First-principles data

Within r²SCAN, Mg4BeSi10O25 (P2/c) is found to have a V/N of 12.1 A^3/atom.
L21 Rh$_{2}$MnGe was studied in r²SCAN, where its theoretical density equals 10.02 g/cc and its electronic density of states at the Fermi level N(E$_{F}$) equals 0.27 per eV per atom.
copper molybdate-III was studied in HSE, where its cutoff MFP giving half of the total lattice thermal conductivity at 300 K by the BTE with the HSE06 hybrid functional equals 19.2 nm and its four-phonon scattering fraction for heat-carrying phonons at 300 K (BTE, HSE06) equals 13.7 %.
Sr2Ge (Fm-3m) (temperature: 600, bands: hse06, carriers: electrons, doping: 19) was studied in AMSET without the carriers' screening of phonons (r2SCAN's bands fitted to HSE06's, with spin-orbit coupling), where its Seebeck coefficient calculated with AMSET at 600 K and an electron concentration of 10¹⁹ cm⁻³ equals -413 uV/K, its peak n-type thermoelectric power factor S²σ at 600 K from AMSET equals 13.3 μW/(cm K²) and its peak n-type ZT at 600 K with an assumed lattice thermal conductivity equals 0.53.
Within strained cells' stresses (r2SCAN), AgCu2Sc3Se6 (C2/m) is found to have a longitudinal elastic constant c$_{l}$ (input to AMSET) of 99 GPa.
Within HSE, GaAlTeO6 (P42nm) is found to have a total magnetic moment per atom of 0.00 μB/atom.
Within r²SCAN, intermetallic Y$_{12}$Cu$_{5}$Sn (Immm, no. 71) is found to have a total magnetic moment per atom of 0.00 μB/atom.
Within r²SCAN, calcium metavanadate (C2/m, no. 12) is found to have an ion-clamped dielectric constant (r²SCAN) of 4.67.
Within r2SCAN+rVV10, Pd2SnS6 (P-3m1) is found to have a calculated band gap E$_{g}$ of 0.71 eV.
SrTiSiO$_{5}$ (C2/c, no. 15) was studied in the Bethe-Salpeter equation (on r2SCAN's bands), where its lowest singlet exciton binding energy from the Bethe–Salpeter equation equals 1.144 eV, its splitting between the lowest singlet and the lowest bright exciton equals 0.000 meV, its energy spacing from the lowest singlet exciton (S$_{1}$) to the first nondark one equals 0.000 meV, its total oscillator strength of the first bright excitonic transition equals 1.24 per nm³, its oscillator strength of the first bright exciton along its strongest polarization direction equals 3.7 per nm³ and its ΔE$_{ST}$ equals 149.0 meV.
Within r²SCAN, Ca$_{3}$P$_{2}$F$_{4}$ (Pmm2, no. 25) is found to have a theoretical density of 2.90 g/cc, a decomposition energy (negative if stable) of 65 meV atom⁻¹, an energy of cohesion of 4.92 eV/atom and an electronic density of states at the Fermi level N(E$_{F}$) of 0.07 per eV per atom.
Within r²SCAN, the (210) surface of lead hafnate (I4/m, no. 87) is found to have a γ$_{surf}$ of 0.39 J m⁻².
TeO2 (P21/c) was studied in HSE06+D3, where its V/N equals 15.1 A^3/atom. When TeO2 (P41212) is measured, the volume is 14.66 Å³/atom (diffraction).
Within r²SCAN, Al$_{2}$B$_{5}$ (aluminum boride) (R$\bar{3}$m, no. 166) is found to have a calculated band gap E$_{g}$ of 0.00 eV.
The (100) surface of Bi$_{2}$ZrTiO$_{7}$ (bismuth zirconium titanium oxide) (P4$_{1}$, no. 76) was studied in r²SCAN, where its ionization potential equals 6.16 eV.
Ag$_{2}$ZnSnTe$_{2}$S$_{2}$ (Fmm2, no. 42) was studied in HSEsol, of the electrons alone, at long wavelengths, where its refractive index anisotropy (Δn) equals 0.114 and its optical index n equals 2.865.